According to DFT-r2SCAN, Mn12Al23Tl in Amm2 (remark: not the ground state) has a lattice constant a of 7.520 Å, a lattice constant b of 11.24 Å and a lattice constant c of 12.15 Å. At the rSCAN level, a neutral H interstitial in Cs3H2Br in P-3m1 (24-atom cell) shows a net spin moment of the cell of 1 μB and a largest spin moment on one atom of 0.016 μB. According to PET-OMat-S (machine-learned potential), W₃RuIr₂ in P4/mmm has an elastic constant C44 of 194.9 GPa, a Poisson's ratio (Hill average) of 0.283, a longitudinal speed of sound in a polycrystal of 5.301 km/s, a transverse speed of sound in a polycrystal of 2.918 km/s and an elastic Debye temperature of 391.5 K. At the DFT-PBEsol level, TiCoCu₂ in Fmmm shows a volume of 11.8 Å³ per atom. At the DFT-HSE06 level, Rb₃Lu₂ScPo₆ in C2/m shows a calculated band gap of 1.65 eV. According to SCAN+rVV10, the (11-20) surface of Lu2O2Se in P63/mmc (5.6 Å film) (remark: doubtful: it includes the strain energy of another functional's geometry) has a surface energy of 1.35 J/m². According to DFT-PBEsol, Ni2AgCuAl4 in Pmm2 has a density of states within about 0.4 eV of the Fermi level of 0.312 states/eV per atom. According to DFT-r2SCAN, Ru₄Ir₄Ni in I4/mmm has a lattice constant a of 8.039 Å, a lattice constant c of 3.774 Å, a density of 16.77 g/cm³, a mean distance to the nearest neighbour of 2.630 Å and a shortest distance between two atoms of 2.587 Å. At the DFT-PBEsol level, neutral V_Sb (site 1 of 3) in InGa₆As₄Sb₃ in P1 (28-atom supercell, referenced to the pure elements) shows a defect formation energy of 2.35 eV. At the DFT-PBEsol level, neutral v_V in Cr₂MoVO₆ in R3 (40-atom supercell, referenced to the pure elements) shows a defect formation energy of 3.06 eV. At the DFT-HSE06 level, the (001) surface of LaVO₄ (lanthanum orthovanadate) in I4₁/a (11.9 Å thin film) shows a mean distance to the nearest neighbour of 1.826 Å, a distance between the film's outermost nuclei of 10.69 Å and a shortest distance between two atoms of 1.671 Å. According to DFT-r2SCAN, Ru₂BC₃ in Fmm2 has a bulk modulus of 239 GPa. According to HSEsol, TaWS₄ in Pmma has a density of states within about 0.4 eV of the Fermi level of 0.289 states/eV per atom. At the DFT-PBEsol level, LaZn₃Si in I4mm (remark: without LO-TO splitting) shows a top optical phonon of 313 cm⁻¹. At the DFT-r2SCAN level, MgAgInSe₂S in Cm shows a calculated band gap of 0.62 eV. At the r2SCAN+D3(BJ)-ATM level, Mg4Pt4Zn3In in P-43m shows an energy of formation of -0.55 eV per atom. According to HSE12, the (001) surface of AgBO₂ (silver metaborate) in C2/c (7.6 Å thin film) has a calculated band gap of 4.23 eV. According to PET-MAD-S 1.6+D3(BJ) (machine-learned potential), Mg_Bi in Fr₂AgBiCl₆ in Fm3̄m (1 of 4 replaced) has a substitution energy of -3.94 eV. According to DFT-PBEsol, Cu4AlInS6 in Cm has a longitudinal speed of sound in a polycrystal of 5.261 km/s, a transverse speed of sound in a polycrystal of 2.463 km/s and an elastic Debye temperature of 312.0 K. According to DFT-HSE06, Te_S (next to 2 Cu and 1 V) in RbCu₂VS₄ in Ama2 (1 of 16 replaced) has a calculated widest gap near the Fermi level of 2.061 eV and a calculated gap between filled and empty levels of 2.061 eV. In the lab, undoped RbCu2VS4 (Ama2) shows a band gap of 1.45 eV (optical measurement). According to OFR2, Sc2Pt2In in P4/mbm has a density of states within about 0.4 eV of the Fermi level of 0.629 states/eV per atom. At the PBEsol+DMFT level, a vanadium dopant on a Co site in C15 TaCo₂ in Fd3̄m (1 of 16 replaced) shows a largest lasting moment of a d shell in the paramagnet of 0.290 μB and a largest instantaneous moment of a d shell of 1.839 μB. At the DFT-r2SCAN level, Ga substituting for Si in Zn2SiO5 in Imm2 (1 in 4) (remark: doubtful) shows a substitution energy of 5.25 eV. According to PET-MAD-S 1.6 (machine-learned potential), Ta₇V₆ in R3̄m has an energy of formation of -0.05 eV per atom.